Task: estimate the PBE result for the (010) surface plane of CoNiGeSi (space group Pmn21, no. 31) (10.7 Å thick).
Answer: D(E) averaged from about 0.2 eV below to about 0.2 eV above E_F 0.800 states/eV per atom

Task: estimate the r2SCAN result for the (001) surface of MoAlB MAB phase (space group Cmcm) (4.6 Å film).
Answer: D(E) averaged from about 0.2 eV below to about 0.2 eV above E_F 0.612 states/eV per atom

Q: What does LDA give for niobium diselenide (space group P63/mmc, no. 194)?
A: The D(E) averaged from about 0.2 eV below to about 0.2 eV above E_F is 0.923 states/eV per atom.

Q: What does PBEsol give for the (110) surface plane of white tin (tin) (16.5 Å thick) (remark: doubtful: the k-mesh, or the interpolation on it, may be too coarse)?
A: The D(E) averaged from about 0.2 eV below to about 0.2 eV above E_F is 0.572 states/eV per atom.

Task: estimate the PBEsol result for the (11-20) surface plane of PbSn (space group R-3m, no. 166) (10.2 Å thick).
Answer: D(E) averaged from about 0.2 eV below to about 0.2 eV above E_F 0.549 states/eV per atom

Task: estimate the PBEsol result for the (100) surface plane of Pd2InAs (space group Pmn21, no. 31) (3.5 Å thick).
Answer: D(E) averaged from about 0.2 eV below to about 0.2 eV above E_F 0.650 states/eV per atom

Q: What does rVV10 give for tetrataenite (NiFe)?
A: The D(E) averaged from about 0.2 eV below to about 0.2 eV above E_F is 0.654 states/eV per atom, the avg. Fermi velocity v_F is 4.477 10⁵ m/s, the spin polarisation near the Fermi level is -37.27 % and the maximum atom-resolved spin moment is 2.586 μ_B.
When NiFe (alloy, Fm-3m) is measured, the ordered moment is 2.6 μB (for Fe, neutron diffuse scattering).

Q: What does r2SCAN give for the (100) surface of NbMo (space group P2/m) (3.7 Å film)?
A: The D(E) averaged from about 0.2 eV below to about 0.2 eV above E_F is 1.064 states/eV per atom.

Task: estimate the r2SCAN result for the (11-20) surface of TaNbC2 (space group R-3m) (4.7 Å film).
Answer: D(E) averaged from about 0.2 eV below to about 0.2 eV above E_F 0.536 states/eV per atom

Task: estimate the vdW-DF result for the (110) surface of WNi4 (space group I4/m) (8.0 Å film).
Answer: D(E) averaged from about 0.2 eV below to about 0.2 eV above E_F 1.138 states/eV per atom

Q: What does LDA give for the (010) surface plane of FeNiB2 (space group Pmn21, no. 31) (15.3 Å thick)?
A: The D(E) averaged from about 0.2 eV below to about 0.2 eV above E_F is 0.590 states/eV per atom.

Q: What does PBEsol+D3 give for a sheet of In2SbBi (space group P4mm) (2 layers) (remark: doubtful)?
A: The D(E) averaged from about 0.2 eV below to about 0.2 eV above E_F is 0.278 states/eV per atom.

Q: What does r2SCAN give for the (100) surface plane of TiNbCu2 (space group P2/m, no. 10) (4.8 Å thick)?
A: The D(E) averaged from about 0.2 eV below to about 0.2 eV above E_F is 1.235 states/eV per atom.

Task: estimate the PBE result for MnCoSeTe (space group P3m1, no. 156).
Answer: D(E) averaged from about 0.2 eV below to about 0.2 eV above E_F 0.901 states/eV per atom, avg. Fermi velocity v_F 2.863 10⁵ m/s, spin polarisation near the Fermi level -38.12 % and maximum atom-resolved spin moment 3.763 μ_B

Task: estimate the PBEsol result for the (11-20) surface of TaMoC2 (space group P-6m2) (5.9 Å film).
Answer: D(E) averaged from about 0.2 eV below to about 0.2 eV above E_F 0.686 states/eV per atom

Task: estimate the PBEsol result for the (010) surface plane of TiVO4 (space group Cmmm, no. 65) (9.8 Å thick).
Answer: D(E) averaged from about 0.2 eV below to about 0.2 eV above E_F 0.347 states/eV per atom, spin polarisation near the Fermi level 99.14 % and maximum atom-resolved spin moment 0.994 μ_B